{"formula": "CaCdO2", "sg": "P4/mmm, tetragonal", "xc": "RPBE", "volume [Å³ per atom]": 15.5}
{"formula": "T2-Ta5B2Si", "xc": "PBEsol", "volume [Å³ per atom]": 13.8}
{"formula": "wurtzite MgTe", "xc": "optB88-vdW", "volume [Å³ per atom]": 34.5, "expt.": "volume 33.00 Å³/atom (diffraction)"}
{"formula": "Cs2AgScCl6", "sg": "P4/mmm, tetragonal", "case": "+0.75% biaxial strain in the (001) plane", "xc": "PBEsol", "volume [Å³ per atom]": 28.6}
{"formula": "Cs2Pb2Cl3Br3", "sg": "P-4m2, tetragonal", "xc": "PBEsol", "volume [Å³ per atom]": 38.1}
{"formula": "SnMgGe2N4", "sg": "Cm, monoclinic", "xc": "PBEsol", "volume [Å³ per atom]": 13.3}
{"formula": "ScPbPBr2", "sg": "P-6m2, hexagonal", "case": "at 4.5 GPa", "xc": "r²SCAN+rVV10", "volume [Å³ per atom]": 30.7}
{"formula": "Ge3Si5", "sg": "Cm, monoclinic", "case": "-1.5% uniaxial strain along [100]", "xc": "PBEsol", "volume [Å³ per atom]": 20.8}
{"formula": "ZnCd2S2Se", "sg": "P3m1", "xc": "RPBE", "volume [Å³ per atom]": 26.2}
{"formula": "AgCu5Cl6", "sg": "P3m1, trigonal", "xc": "LDA", "volume [Å³ per atom]": 18.5}
{"formula": "anatase HfO2", "xc": "PET-MAD-S 1.6+D3(BJ) (machine-learned potential)", "volume [Å³ per atom]": 14.0, "expt.": "HfO2 (P21/c): volume 11.53 Å³/atom (diffraction)"}
{"formula": "Ho2Co3Si10", "sg": "P4/mbm", "xc": "PBE", "volume [Å³ per atom]": 14.9}
{"formula": "hexagonal CdTe", "xc": "PET-MAD-S 1.6+D3(BJ) (machine-learned potential)", "volume [Å³ per atom]": 34.6, "expt.": "CdTe (F-43m): volume 34.01 Å³/atom (diffraction)"}
{"formula": "HfZrTa2W2", "sg": "Pmma", "xc": "LDA", "volume [Å³ per atom]": 18.3}
{"formula": "Zn4Se2STe", "sg": "Pm, monoclinic", "case": "-0.75% biaxial strain in the (010) plane", "xc": "Stillinger-Weber (force field)", "volume [Å³ per atom]": 23.4}
{"formula": "hexagonal CsMgCl3", "sg": "P63/mmc, hexagonal", "case": "+1% biaxial strain in the (0001) plane", "xc": "LDA", "volume [Å³ per atom]": 25.8}